How well do first-principles methods describe rock-salt NbC (Fm-3m)?

Young's modulus
- calculated, SevenNet-0 (machine-learned potential): 353.2 GPa
- calculated, DFT (LDA): 556.3 GPa
- calculated, DFT (r2SCAN): 524 GPa
- calculated, SevenNet-l3i5 (machine-learned potential): 421.8 GPa
- calculated, SCAN: 529 GPa
- calculated, r2SCAN+SOC: 514.1 GPa
- calculated, DFT-PBEsol: 527.6 GPa
- calculated, vdW-DF-cx: 505.6 GPa
- calculated, HSEsol: 587 GPa
- calculated, DFT-PBE: 501.8 GPa
- calculated, PBE0: 573 GPa
- calculated, PBE+SOC: 496.5 GPa
- calculated, LAK: 513 GPa
- calculated, hybrid DFT (HSE06): 560.7 GPa
- measured: 580 GPa

Volume
- calculated, hybrid DFT (HSE06): 11.03 Å³/atom
- calculated, r2SCANh: 11.17 Å³/atom
- calculated, PBE0: 11.03 Å³/atom
- calculated, vdW-DF3-opt2: 11.16 Å³/atom
- calculated, rSCAN: 11.15 Å³/atom
- calculated, DFT (LDA): 10.84 Å³/atom
- calculated, DFT-PBEsol: 11 Å³/atom
- calculated, HSEsol: 10.88 Å³/atom
- calculated, MACE-MPA-0 (machine-learned potential): 11.41 Å³/atom
- calculated, HISS: 10.94 Å³/atom
- calculated, MEAM (force field): 11.85 Å³/atom
- calculated, DFT-PBE: 11.26 Å³/atom
- calculated, DFT (r2SCAN): 11.25 Å³/atom
- calculated, vdW-DF2: 11.92 Å³/atom
- measured: 11.16 Å³/atom (diffraction)

Superconducting temperature
- calculated, anisotropic Eliashberg theory in r2SCAN: 16.8 K
- calculated, r2SCAN, by Allen and Dynes formula: 18 K
- calculated, isotropic Eliashberg theory in PBEsol: 11.3 K
- calculated, isotropic Eliashberg theory in r2SCAN: 16.3 K
- calculated, anisotropic Eliashberg theory in PBEsol: 11.7 K
- calculated, r2SCAN, by McMillan's formula: 17 K
- calculated, DFT (r2SCAN): 16 K
- measured: 10.5 K (whiskers)
- measured: 11.1 K

C44
- calculated, rVV10: 162 GPa
- calculated, r2SCAN+D4: 184 GPa
- calculated, PBE0: 194 GPa
- calculated, HSE06+D3: 202 GPa
- calculated, DFT-PBE: 167.6 GPa
- calculated, hybrid DFT (HSE06): 195 GPa
- calculated, DFT (r2SCAN): 177.3 GPa
- calculated, HSEsol: 199 GPa
- calculated, HISS: 215.1 GPa
- calculated, WC: 172 GPa
- calculated, OFR2: 174 GPa
- calculated, revPBE: 166.6 GPa
- calculated, revPBE+D3: 177 GPa
- calculated, DFT (LDA): 182 GPa
- measured: 150 GPa (rock salt, single crystal)

Lattice thermal conductivity at 300 K
- calculated, DFT (r2SCAN): 230 W/(m K)
- measured: 14.2 W/(m K) (thermal conductivity, ceramic, 298 K, hot-pressed or sintered)
- measured: 0.14 W/(cm K), or 14 W/(m K) (thermal conductivity, NaCl type)
- measured: 14.24 W/(m K) (thermal conductivity, NaCl type, ceramic, 293 K)

Debye temperature
- calculated, MEAM (force field): 693 K
- calculated, rVV10: 736 K
- calculated, HSEsol: 816 K
- calculated, r2SCAN, from the elastic constants: 771 K
- calculated, revPBE: 747.7 K
- calculated, OFR2: 760 K
- calculated, r2SCAN+D3: 780 K
- calculated, DFT (LDA): 785.3 K
- calculated, DFT-PBEsol: 772.3 K
- calculated, hybrid DFT (HSE06): 798.6 K
- calculated, optB86b-vdW: 760 K
- calculated, DFT (r2SCAN): 768.1 K
- calculated, PBE0: 808 K
- calculated, MACE-MPA-0 (machine-learned potential): 707.9 K
- measured: 637 K (NaCl type, 298 K, diffraction, X-ray Debye-Waller factors)
- measured: 761 K (calorimetric, per gram-atom basis, average or preferred value, low-temperature heat capacity)
- measured: 790 K (calorimetric, T³ term of the low-temperature heat capacity)
- measured: 742 K (from elastic constants, per gram-atom basis, average or preferred value)

C11
- calculated, hybrid DFT (HSE06): 722.7 GPa
- calculated, DFT (LDA): 751.7 GPa
- calculated, WC: 706.7 GPa
- calculated, DFT-PBE: 662.5 GPa
- calculated, PBE+SOC: 659.6 GPa
- calculated, vdW-DF3-opt2: 695 GPa
- calculated, vdW-DF-cx: 694.5 GPa
- calculated, MS2: 711 GPa
- calculated, DFT-PBEsol: 718.8 GPa
- calculated, DFT (r2SCAN): 676.6 GPa
- calculated, RPBE: 634 GPa
- calculated, LAK: 653 GPa
- calculated, PBE0: 755 GPa
- calculated, rVV10: 625 GPa
- measured: 620 GPa (rock salt, single crystal)

Electron-phonon coupling
- calculated, DFT (r2SCAN): 1
- calculated, linear response in r2SCAN: 1
- calculated, DFT-PBEsol: 0.803
- calculated, linear response in PBEsol: 0.79
- measured: 0.848 (rocksalt, single crystal, by McMillan's formula, resistivity and susceptibility with McMillan equation)

Band gap
- calculated, sX-LDA: 0.00 eV
- calculated, PBEsol+SOC: 0.00 eV
- calculated, MS-B86bl: 0.00 eV
- calculated, DFT-PBE: 0.00 eV
- calculated, BLYP: 0.00 eV
- calculated, hybrid DFT (HSE06): 0.00 eV
- calculated, vdW-DF2: 0.00 eV
- calculated, BEEF-vdW: 0.00 eV
- calculated, DFT (r2SCAN): 0.00 eV
- calculated, DFT (LDA): 0.00 eV
- calculated, PW91+SOC: 0.00 eV
- calculated, DFT-PBEsol: 0.00 eV
- calculated, PW91: 0.00 eV
- calculated, SOGGA: 0.00 eV
- measured: 0 eV (NaCl type, a metal, no gap)

Cohesive energy
- calculated, DFT (r2SCAN): 7.66 eV/atom
- calculated, the RPA on formation and cohesion (on r2SCAN's orbitals): 7.69 eV/atom
- calculated, DFT-PBE: 7.97 eV/atom
- calculated, RPA, on the r2SCAN structure: 7.69 eV/atom
- calculated, r2SCAN+rVV10: 7.91 eV/atom
- measured: 8.145 eV per atom (NaCl-type)
- measured: 8.17 eV per atom (cubic, atomization energy from thermochemical data at 298 K)
- measured: 8.16 eV per atom (NaCl type)